Computed values

crystal	symmetry	system	method	remark	result	measured
rock-salt calcium sulfide	Fm-3m	-	SCAN	-	TO(Γ) frequency 230 cm-1	zone-centre TO phonon 229 cm⁻¹
rock-salt ytterbium monosulfide	Fm-3m	-	vdW-DF2	-	stiffness matrix element C33 134 GPa; stiffness matrix element C44 35.0 GPa; stiffness matrix element C66 35.0 GPa	-
BiTl2P2S7	C2/c	-	HSEsol	-	theoretical min. direct gap 2.88 eV	-
K2Mn(SO4)2·2H2O	P-1	-	r2SCAN+U	-	theoretical min. direct gap 4.99 eV	-
A15 GaMo3	-	-	vdW-DF2	-	formation energy from the elements -0.02 eV/atom	formation enthalpy -66.4 kJ/mol (powder, high-temperature direct synthesis calorimetry)
ZrSe3 (zirconium triselenide)	P2_1/m	structure relaxed with r2SCAN+rVV10	hybrid DFT (HSE06)	-	theoretical min. direct gap 1.38 eV	-
Fe2TiO4	Imma	-	r2SCAN0	-	mean atomic volume 10.9 A^3/atom	Fe2TiO4 (Fd-3m): volume 11.14 Å³/atom (diffraction)
rock-salt indium monotelluride	-	-	revPBE+D3	without LO-TO splitting	highest phonon wavenumber at q = 0 (without LO–TO splitting) 97 cm-1	-
corundum-type Nb2Mg4O9	-	-	HSE06+D3	-	formation energy from the elements -2.89 eV/atom	formation enthalpy -4424 kJ/mol (powder, DSC heat of reaction of MgO with Nb2O5)
α-zinc phosphide	P4_2/nmc	-	DFT (PBE)	-	cell length a 8.127 Å; lattice constant c 11.441 Å	a = 8.1, c = 11.45 Å (tetragonal)
Pb2MnO4	P-421c	-	DFT (r2SCAN)	-	cohesive energy 4.48 eV/atom	-
cubanite (Fe2CuS3)	Pnma	-	HSEsol	-	bulk modulus K 70 GPa	bulk modulus 55.3 GPa (cubanite, single crystal, isothermal, pressure derivative assumed 4, static compression)
ZnCr2O4	Fd-3m	-	hybrid DFT (HSE06)	-	mean atomic volume 10.3 A^3/atom	volume 10.32 Å³/atom (298 K, diffraction)
CsOH (cesium hydroxide)	Cmc2_1	-	revPBE	-	formation energy from the elements -1.19 eV/atom	CsOH (alpha): formation enthalpy -416.73 kJ/mol (single crystal, 298.15 K, solution and hydrolysis calorimetry)
Au2Zr	I4/mmm	-	PET-OMATPES (a learned potential that was trained on r2SCAN), at its own relaxed structure and not DFT's	-	formation energy from the elements -0.64 eV/atom	-
ThSi2-type BaGe2	I41/amd	-	rev-vdW-DF2	-	formation energy from the elements -0.57 eV/atom	-
Mo3Zn2O8	P6_3mc	-	DFT (PBE)	-	formation energy from the elements -1.79 eV/atom	-
silicon-I	-	-	revPBE	without LO-TO splitting	highest phonon wavenumber at q = 0 (without LO–TO splitting) 500 cm-1	highest zone-centre phonon 520 cm⁻¹ (diamond cubic, single crystal, micro-Raman)
Bi2Ba3TeO9	P-3c1	-	r2SCAN+D4	-	cell length a 6.199 Å; lattice constant c 14.762 Å	a = 6.183, c = 14.864 Å (diffraction)
A15 Nb3Al	Pm-3n	-	PBE+D3	-	spin moment at the Nb site 0.00 μB	-
eta-carbide-type Ni2Ti4O	-	-	r2SCAN+D3	-	cell length a 11.212 Å	a = 11.3 Å (E9_3)
zircon-type thulium phosphate	-	-	DFT (r2SCAN)	4f levels left out	theoretical band gap Eg 6.99 eV	-
tetragonal triuranium silicide	-	-	vdW-DF-cx	-	mean atomic volume 18.7 A^3/atom	volume 19.77 Å³/atom (diffraction)
MgO	Fm-3m	-	BLYP	without LO-TO splitting	highest phonon wavenumber at q = 0 (without LO–TO splitting) 346 cm-1	highest zone-centre phonon 396 cm⁻¹ (rocksalt, single crystal, 300 K, infrared spectroscopic ellipsometry)